Simulation summary

RbBaRhF$_6$ (F$\bar{4}$3m) was studied in GW (G₀W₀@r2SCAN), where its calculated smallest direct gap equals 6.158 eV.
InBiSb2O8 (I-4) was studied in M06-SX, where its calculated smallest direct gap equals 4.070 eV.
Zr$_2$TiS$_4$Se$_2$ (P3m1) was studied in r2SCAN+D3(BJ), where its calculated smallest direct gap equals 0.294 eV.
Measurements on unstrained Ba3V2O8 (R-3m) find a band gap of 3.8 eV (powder, diffuse reflectance). Within hybrid DFT (HSE06), Ba$_3$V$_2$O$_8$ (R$\bar{3}$m) (+1% uniaxial strain parallel to [1$\bar{1}$00]) is found to have a calculated smallest direct gap of 5.500 eV and a median energy of the optical transitions of 9.362 eV.
C$_6$H$_{16}$Al$_2$Cl$_4$N$_2$ (P$\bar{1}$) was studied in DFT (r2SCAN), where its calculated smallest direct gap equals 6.325 eV.
Within DFT (LDA), ZnNbVO6 (Cm) (-1% uniaxial strain along [100]) is found to have a calculated smallest direct gap of 2.492 eV.
Within vdW-DF-C09, PtSCl$_2$ (P$\bar{1}$) (remark: doubtful: it relaxed to a cell whose proportions differ from the given one's by over 8%) is found to have a calculated smallest direct gap of 1.327 eV.
Li6TaBiO8 (Fmm2) (-3% uniaxial strain along [010]) was studied in GW (G₀W₀@PBEsol), where its calculated smallest direct gap equals 4.327 eV.